Nb6HgSn in Pm-3 | GGA-PBE | volume: 18.7 Å³/atom
Sn₆CuAu₅ in P-3m1, #164, Va_Sn (q = 0) (site 1 of 3), 36-atom cell | GGA-PBEsol | density of states within about 0.4 eV of the Fermi level: 0.360 states/eV per atom
Pt3Au2Ag in Amm2, (010) surface, 5.5 Å film | GGA-PBEsol | mean distance to the nearest neighbour: 2.646 Å | distance between the film's outermost nuclei: 6.386 Å | shortest distance between two atoms: 2.549 Å
tungsten phosphide (WP), film with its surfaces parallel to the (11-20) planes, about 10 Å thick, with N for the outermost P | GGA-PBEsol | mean distance to the nearest neighbour: 2.271 Å | height between the outermost atoms: 7.321 Å | distance from a replaced site to the nearest atom of the rest of the film: 2.053 Å
In₂SeS in R3m, #160, isolated sheet, 1 layer | r2SCAN+D4 (remark: doubtful) | electron affinity: 4.40 eV
NiPtGe₂(010) surface in Pmc2₁, #26, 11.9 Å film | MACE-MPA-0 (machine-learned potential) | surface energy: 1.34 J/m2
BiSbTe₃ in R3m, #160, isolated sheet, 1 layer | HSE06@PBE | computed smallest direct gap: 1.395 eV
orthorhombic silicon disulfide | PET-MAD-S 1.6+D3(BJ) (machine-learned potential) | energy of formation: -0.83 eV/atom; vs observed: formation enthalpy -250 kJ/mol, or -0.88 eV/atom (298 K, thermochemical tables)